How well do first-principles methods describe K4Nb2S11 (Pca21)?

Volume. Calculations give 23.71 Å³/atom with DFT-LDA, 27.22 Å³/atom with HSE06 hybrid DFT, 26.65 Å³/atom with MS2, 26.12 Å³/atom with r2SCAN-L, 25.21 Å³/atom with PBE+D3, 26.45 Å³/atom with r2SCAN meta-GGA, 27 Å³/atom with revTPSS, 25.56 Å³/atom with rev-vdW-DF2, 25.68 Å³/atom with HSEsol, 27.18 Å³/atom with PBE0, 25.51 Å³/atom with GGA-PBEsol, 27.74 Å³/atom with GGA-PBE, 30.07 Å³/atom with BLYP and 30.33 Å³/atom with revPBE. Measurements give 25.87 Å³/atom (293 K, diffraction).